Compound, Symmetry, System, expt., Theory, Remark, Result
InAlS3, R3c, +1% biaxial strain in the (0001) plane, -, HSE06@PBE, -, computed lowest direct bandgap 2.667 eV
InGaAs2, Pmm2, -, -, PBEsol+D3, -, V/N 20.2 A^3/atom
SmFe2C2, #139, -1.5% biaxial strain in the (100) plane, -, MACE-MPA-0 (machine-learned potential), -, V/N 11.5 A^3/atom
Ti2W2Cu3, #156, -, -, EAM (force field), -, incompressibility 162 GPa
Ta2WFe, P4/mmm, spins ferromagnetic, -, HSE06, -, computed E_gap 0.00 eV
Ba2Lu2O5, #46, "+1.5% biaxial strain in the (100) plane, other dimensions held", -, HSE06, -, computed E_gap 3.84 eV
Sr2Cr2O5, #47, spins alternating (001) planes, -, LDA, doubtful, total magnetic moment per atom 0.07 μB per atom
CuNCO, #11, -, -, DD-PBE0, -, computed lowest direct bandgap 5.101 eV
phosphorus trifluoride (PF3), #173, at 1 GPa, -, r2SCAN+D3(BJ), doubtful, harmonic mean of the directional hole effective masses 7.147 m_0
VCr2CoRh4, #139, at 3 GPa, -, PBEsol, doubtful, V/N 12.4 A^3/atom
α-carbon monoxide, #198, at 0.5 GPa, -, DD-RSH-CAM, -, computed E_gap 12.51 eV
Ta2O5, C2/m, +2.4% uniaxial strain along [001], -, mBJ, doubtful, harmonic mean of the directional hole effective masses 1.724 m_0
HfTi5C2, #6, -, -, r2SCAN, doubtful: it includes the strain energy of another functional's geometry, formation energy -0.52 eV per atom
CsMnO2, Fd-3m, -, -, PBEsol, -, density of electronic states g(E) within roughly 0.2 eV on either side of the Fermi level 0.300 states/eV per atom; degree of spin polarisation around E_F 87.97 %; elastic constant C11 77.79 GPa; elastic constant C12 81.01 GPa; elastic constant C44 26.73 GPa; maximum spin magnetic moment on a single atom 3.202 μ_B
C4H12Ag2N4O8Pt, P21/c, at 2 GPa, -, TM, -, computed E_gap 1.32 eV
PtPd2Cu9, #123, -3% uniaxial strain along [100], -, PET-OMat-S (machine-learned potential), -, E_strained − E_unstrained 3.058 meV per atom; axial stress under uniaxial loading (tensile positive) -2.388 GPa
Ga5AlN2As4, Cm, -3% uniaxial strain along [001], -, r2SCAN, -, E_strained − E_unstrained 8.349 meV per atom; axial stress under uniaxial loading (tensile positive) -4.935 GPa
Ni2Cu3Au3, #10, on the lattice of Pt2Cu3Au3, -, PBEsol+DMFT, -, largest paramagnetic-state d-shell local moment at long times 0.508 μ_B; maximum instantaneous local moment of a d shell 1.028 μ_B; mass enhancement m*/m 2.457
YGeTaO6, P312, -, -, SevenNet-l3i5 (machine-learned potential), -, V/N 12.5 A^3/atom
CuAl2-type dichromium boride, -, "+2% biaxial strain in the (001) plane, other dimensions held", -, r2SCAN+rVV10, -, density of electronic states g(E) within roughly 0.2 eV on either side of the Fermi level 0.800 states/eV per atom; E_strained − E_unstrained 16.37 meV per atom; average in-plane stress (σ_xx + σ_yy)/2 (tensile > 0) 13.41 GPa
LiNdSe2, R-3m, -, -, MS1, -, harmonic mean of the directional hole effective masses 0.776 m_0; maximum spin magnetic moment on a single atom 2.651 μ_B
C18H18Br2N2O2, #2, at 2 GPa, "C18H18Br2N2O2 (P-1) at ambient pressure: volume 10.70 Å³/atom (296 K, diffraction)", r2SCAN+D3(BJ), -, V/N 9.0 A^3/atom
perovskite RbUO3, -, -, -, HSE06, -, total magnetic moment per atom 0.20 μB per atom
V6WFe, #38, "+1% biaxial strain in the (001) plane, other dimensions held", -, AM05, -, density of electronic states g(E) within roughly 0.2 eV on either side of the Fermi level 1.094 states/eV per atom